Computed values

GGA-PBEsol run on Cs4SiGeS6 [No. 8], under 4 GPa pressure (remark: without LO-TO splitting) finished: highest phonon wavenumber at q = 0 (without LO–TO splitting) = 594 1/cm
PET-OMat-S (machine-learned potential) run on Zn3PdRh2 [No. 123], +0.5% (100) biaxial strain (remark: without LO-TO splitting) finished: highest phonon wavenumber at q = 0 (without LO–TO splitting) = 213 1/cm
r2SCAN meta-GGA run on Cd2Hg2Zn3Te7 [R3m] (remark: without LO-TO splitting) finished: highest phonon wavenumber at q = 0 (without LO–TO splitting) = 189 1/cm
GGA-PBEsol run on Ga3Al5 [Cmmm] (remark: without LO-TO splitting) finished: highest phonon wavenumber at q = 0 (without LO–TO splitting) = 298 1/cm
r2SCAN+D3(BJ) run on TeI3 [No. 8], lattice fixed to that of TeBr3 (remark: without LO-TO splitting) finished: highest phonon wavenumber at q = 0 (without LO–TO splitting) = 192 1/cm
rev-vdW-DF2 run on AuBa2 [No. 139] (remark: without LO-TO splitting) finished: highest phonon wavenumber at q = 0 (without LO–TO splitting) = 103 1/cm
HSE06 hybrid DFT run on Fe2RuOsP8 [No. 12], -1% [001] uniaxial strain (remark: without LO-TO splitting) finished: highest phonon wavenumber at q = 0 (without LO–TO splitting) = 530 1/cm
DFT-LDA run on NiIr2W [No. 123] (remark: without LO-TO splitting) finished: highest phonon wavenumber at q = 0 (without LO–TO splitting) = 210 1/cm
r2SCAN meta-GGA run on Au4Hf [No. 87], +1% [001] uniaxial strain (remark: without LO-TO splitting) finished: highest phonon wavenumber at q = 0 (without LO–TO splitting) = 137 1/cm
HISS run on Co2SiGe2 [P-3m1] (remark: without LO-TO splitting) finished: highest phonon wavenumber at q = 0 (without LO–TO splitting) = 329 1/cm
rVV10 run on beta-vanadia (remark: without LO-TO splitting) finished: highest phonon wavenumber at q = 0 (without LO–TO splitting) = 1045 1/cm; vs experiment: highest zone-centre phonon = 1017 cm⁻¹ (powder, Raman spectroscopy)
PET-MAD-S 1.6 (machine-learned potential) run on CV2 [No. 164], +1.2% [11-20] uniaxial strain (remark: without LO-TO splitting) finished: highest phonon wavenumber at q = 0 (without LO–TO splitting) = 702 1/cm
HISS run on MgSrOTe [No. 186] (remark: without LO-TO splitting) finished: highest phonon wavenumber at q = 0 (without LO–TO splitting) = 671 1/cm
r2SCAN meta-GGA run on AuGeAs2 [No. 12] (remark: without LO-TO splitting) finished: highest phonon wavenumber at q = 0 (without LO–TO splitting) = 254 1/cm
DFT-LDA run on arsenic sulfoiodide [No. 12] (remark: without LO-TO splitting) finished: highest phonon wavenumber at q = 0 (without LO–TO splitting) = 354 1/cm
GGA-PBEsol run on AgPt3Pd [No. 15] (remark: without LO-TO splitting) finished: highest phonon wavenumber at q = 0 (without LO–TO splitting) = 215 1/cm